Calculated properties

Calculations on Se-site As (As_Se) (next to 1 Mg and 3 Zn) in trigonal ordered Mg0.5Zn0.5Se (P3m1) (-0.8% (0001) epitaxial strain, dopant fraction 1/18) with PBE (remark: doubtful: it includes the strain energy of another functional's geometry) yield a substitution energy E_sub of 2.31 eV. With PBE, we obtain for monoclinic NbSi4W (P21/m) an electronic density of states near the Fermi level (within about 0.4 eV) of 0.257 states/eV per atom. As measured, undoped Si3N4 (cubic spinel, Fd-3m) has a band gap of 4.8 eV (powder, soft X-ray absorption and emission spectroscopy). With PBEsol, we obtain for N-site O (O_N) in willemite-II silicon nitride (site fraction 1/16) a calculated largest gap near EF of 3.668 eV and a calculated E_gap (HOMO-LUMO) of 0.000 eV. Calculations on a neutral P vacancy (site 2 of 4) in GaAl5P4Sb2 (P1) (24-atom cell) with r2SCAN yield a cell spin magnetic moment of 0.977 Bohr magnetons and a max. atomic spin moment ms of 0.085 Bohr magnetons. With PBE, we obtain for N-site F (F_N) (site 5 of 6) in monoclinic CrMo7N8 (Cm) (site fraction 1/16) a unit-cell parameter a of 9.962 Å, a b-axis length of 5.724 Å, a lattice constant c of 5.659 Å, a mean distance between the dopant and its 6 nearest neighbours of 2.366 Å and a relative change in volume per atom of 1.707 %. With LAK, we obtain for a neutral O interstitial (O_i) in MoSi2-type Al2Os (biaxially strained by -1.6% in the (001) plane, cell of 27 atoms) a calculated largest gap near EF of 0.707 eV and a calculated E_gap (HOMO-LUMO) of 0.707 eV. With MS2, we obtain for cubic CoF6K2Na (F-43m) (remark: doubtful: it includes the strain energy of another functional's geometry) a ΔE_mix vs. Fm-3m K3CoF6 and Fm-3m Na3CoF6 of 173.6 meV atom⁻¹. Calculations on a (110) film of WSi2 (about 9 Å thick, with Nb for the outermost W) with LDA yield an electronic density of states near the Fermi level (within about 0.2 eV) of 0.591 states/eV per atom. With PBE, we obtain for monoclinic ordered In0.75Ga0.25P0.25Sb0.75 (Cm) (remark: doubtful: it includes the strain energy of another functional's geometry) a heat of formation of -0.08 eV/atom. With HSE06@PBE, we obtain for the (010) surface of CdZnO2 (Pmc21) (18.2 Å film) an E_vac − E_VBM of 6.87 eV. With MACE-MPA-0 (machine-learned potential), we obtain for IrPtRh2Ni2Al6 (I4mm) a volume per atom of 13.2 A^3/atom. Calculations on rhombohedral CoCuSi4 (R-3m) with PBE yield an electronic density of states near the Fermi level (within about 0.2 eV) of 0.276 states/eV per atom. With PBE, we obtain for the (11-20) 2H-copper gallium oxide surface (6.0 Å thick layer) an average nearest-neighbor distance ⟨dNN⟩ of 1.868 Å, a film thickness t from the outermost nuclear positions of 4.728 Å and a minimum nearest-neighbour distance of 1.850 Å. Experiment gives bulk SnO2 (rutile, P42/mnm) a band gap of 3.8 eV (powder, UV-vis-NIR diffuse reflectance). Calculations on the (001) surface of anatase-type SnO2 (I41/amd) (10.4 Å film) with HSE06 (remark: doubtful: the step to a band edge, which was taken from another method's bands, may not hold here) yield a calculated lowest direct bandgap of 1.202 eV. Calculations on rhombohedral GeSb2SeTe3 (R3m) with PBE yield a unit-cell parameter a of 4.256 Å and a lattice constant c of 39.10 Å. Calculations on the (11-20) rhombohedral InKS2 surface (R-3m) (3.9 Å thick layer) with PET-MAD-S 1.6 (machine-learned potential) yield a specific surface energy of 0.23 J m-2. With PET-MAD-S 1.6 (machine-learned potential), we obtain for tetragonal HgIn2 (I4/mmm) a volume per atom of 25.5 A^3/atom. Calculations on N-site C (C_N) in cubic germanium nitride (I-43d) (site fraction 1/16) with optB88-vdW yield a cell spin magnetic moment of 1 Bohr magnetons and a max. atomic spin moment ms of 0.369 Bohr magnetons. Calculations on monoclinic NbS4Sn (P2/m) with PBE+D3(BJ) yield a minimum optical phonon frequency ω_min at the Γ point (imaginary modes negative) of 13.38 cm⁻¹. As measured, unstrained CoF2 (rutile, P42/mnm) has an ordered moment of 2.57 μB (powder, for Co, neutron diffraction). With PBE, we obtain for rutile-type cobalt fluoride (-1.6% biaxial strain in the (001) plane) a max. atomic spin moment ms of 2.796 Bohr magnetons. Calculations on a sheet of GeBiSbTe4 (R3m) (1 layer) with vdW-DF-C09 (remark: doubtful) yield an E_vac − E_VBM of 5.09 eV. Calculations on the (100) tetragonal ordered SrHf0.5Zr0.5O3 surface (I4/m) (5.7 Å thick layer) with HSE06@PBE yield a calculated band-gap energy of 5.09 eV. Calculations on monoclinic FeS4Ti2 (C2/m) with PET-OMat-S (machine-learned potential) yield a volume per atom of 15.4 A^3/atom. With PBEsol, we obtain for In-site Si (Si_In) (next to 4 N) in monoclinic ordered In2.5Al0.5N2As (Cm) (site fraction 1/15) a unit-cell parameter a of 6.380 Å, a b-axis length of 11.21 Å, a lattice constant c of 6.358 Å, a mean distance between the dopant and its 4 nearest neighbours of 1.857 Å and a relative change in volume per atom of -2.391 %.